Calculated properties

FeAl2F9 in #164, biaxially strained by +1% in the (0001) plane by LDA => total magnetic moment per atom 0.4 μB/atom
SiSn in #160 by r2SCAN => mean atomic volume 27 Å^3/atom
beta-Ga2O3 by GFN1-xTB (tight binding) => mean atomic volume 11 Å^3/atom [experiment: volume 10.44 Å³/atom (273 K, diffraction)]
Ge2PbC3 in P3m1 by r2SCAN => electronic density of states near the Fermi level (within about 0.2 eV) 0.143 states/eV per atom
EuSnNSb in #156 by r2SCAN => total magnetic moment per atom 1.7 μB/atom
rutile-type SiO2, [100]–[001] shear strain: +3.6% by non-SCC DFTB (tight binding) => energy relative to the unstrained structure 8.517 meV atom⁻¹, τ 10.12 GPa
CaMnTe2 in #12, uniaxially strained by -0.75% along [010] by PBE => mean atomic volume 28 Å^3/atom
MgGeN2 in #166 by PBEsol => polycrystalline P-wave velocity 8.582 km s⁻¹, vt (polycrystal) 5.284 km s⁻¹, Debye temperature (elastic) 820.9 K
C15 CaAl2 in Fd-3m by LDA => Poisson's ratio from the Hill-averaged bulk and shear moduli 0.193, polycrystalline P-wave velocity 6.839 km s⁻¹, vt (polycrystal) 4.219 km s⁻¹, Debye temperature (elastic) 509.7 K
GeSiN2O in #4 by HSE06@PBE => calculated energy gap 5.2 eV
γ-Nb4N3 in #139, biaxially strained by -2.4% in the (001) plane by PBE => electronic density of states near the Fermi level (within about 0.2 eV) 0.369 states/eV per atom
GaBNP in #31 by MS2 => mean atomic volume 12 Å^3/atom
Nb3Hf2C2N3 in #44 by r2SCAN => electronic density of states near the Fermi level (within about 0.2 eV) 0.397 states/eV per atom
ScAlN2 in #12 by PBEsol => minimum first-shell coordination distance d_min of N 2.052 angstrom, longest N–neighbour distance in the first coordination sphere 2.246 angstrom
TaNbMo2 in P2/m, +3.6% uniaxial strain along [100] by LDA (VWN) => electronic density of states near the Fermi level (within about 0.2 eV) 0.644 states/eV per atom, mean Fermi speed 6.217 10⁵ m/s
BaSrHf2O6 in #65 by MACE-MPA-0 (machine-learned potential) => mean atomic volume 14 Å^3/atom